MS2 gives the NiAs-type vanadium monophosphide (101̄0) surface (13.6 Å thick) a calculated band gap of 0.00 eV. HSE06@PBE gives a (110) film of magnesium silicon nitride (~10 Å thick, indexed on the ordered crystal's axes, outermost Mg replaced by Hg) a calculated band gap of 3.36 eV. WC predicts that PtAg2Au3 in P4mm has a calculated band gap of 0.00 eV. PBE0 predicts that MgCdZn₂S₄ in No. 8 has a calculated band gap of 3.89 eV. LDA predicts that the NbSiC₂ (101̄0) surface in No. 186 (8.2 Å thick) has a calculated band gap of 0.00 eV. PBE0 gives Cd₃Hg₂S₄Se in No. 160 a calculated band gap of 1.54 eV. SCAN gives In₂GaP₃ in No. 119 a calculated band gap of 1.21 eV. HSE03 predicts that a sheet of Tl2O in R-3m (1 layer) has a calculated band gap of 1.27 eV. r²SCAN+D3(BJ)-ATM predicts that W₂MoSi₃Ge₃ in No. 5 has a calculated band gap of 0.00 eV. HSE06 gives the Cs₂PtH₃F₃ (110) surface in No. 42 (9.3 Å thick) a calculated band gap of 3.92 eV. PBE0@PBE predicts that the α-plumbous fluoride (010) surface (5.8 Å thick) has a calculated band gap of 6.47 eV. As measured, bulk PbF2 (cubic, Fm-3m) has a band gap of 5.0 eV. r²SCAN predicts that rhombohedral diantimony tritelluride has a calculated band gap of 0.29 eV. Experimentally, Sb2Te3 (R-3m) has a band gap of 0.3 eV (300 K). PBEsol predicts that the ordered Sn₀.₅Ge₀.₅O₂ (001) surface in No. 113 (6.1 Å thick) has a calculated band gap of 1.36 eV. PBEsol predicts that the (111) surface of L12 AuCu3 in Pm-3m (12.9 Å film) has a calculated band gap of 0.00 eV. Experimentally, bulk AuCu3 (Pm-3m) has a band gap of 0 eV (a metal, no gap). WC predicts that the (100) surface of SrPd2Ge2 in I4/mmm (8.7 Å film) has a calculated band gap of 0.00 eV. In experiments on bulk SrPd2Ge2 (I4/mmm), the band gap is 0 eV (a metal, no gap). revPBE+D3(BJ) gives the beta-LiAsSe₂ (010) surface (5.4 Å thick) a calculated band gap of 0.99 eV. Measurements on bulk LiAsSe2 (Cc) find a band gap of 1.11 eV (powder). HSE06@PBE predicts that the ordered Mg₀.₅Cd₀.₅F₂ (100) surface in No. 65 (13.9 Å thick) has a calculated band gap of 5.18 eV. PBEsol predicts that the Zr₃C₂N (101̄0) surface in No. 182 (9.7 Å thick) has a calculated band gap of 0.00 eV. HSE06@PBE predicts that Rb₄MoSe₄ in No. 215 (remark: doubtful: the k-points may have missed a band edge, or a crossing of bands) has a calculated band gap of 1.37 eV. PBE gives a sheet of Sc₂Sb₂Se₂STe₃ a calculated band gap of 0.77 eV. HSEsol gives ordered Hf₀.₅Ti₀.₅O₂ in No. 7 a calculated band gap of 4.43 eV. As measured, Hf0.5Ti0.5O2 (orthorhombic, Pbcn) has an optical gap of 3.42 eV (film, as deposited, indirect allowed transition, XPS Hf:Ti 0.48:0.52, optical absorption). HSE06 predicts that TiBrCl₃ in No. 1 has a calculated band gap of 3.20 eV. HSEsol predicts that a sheet of ordered W₀.₅Mo₀.₅Te₂ in No. 8 (2L) has a calculated band gap of 1.38 eV. PBEsol+D3+SOC predicts that gallium monophosphide in No. 166 has a calculated band gap of 0.62 eV. In the lab, GaP (F-43m) shows a band gap of 2.26 eV (approximate).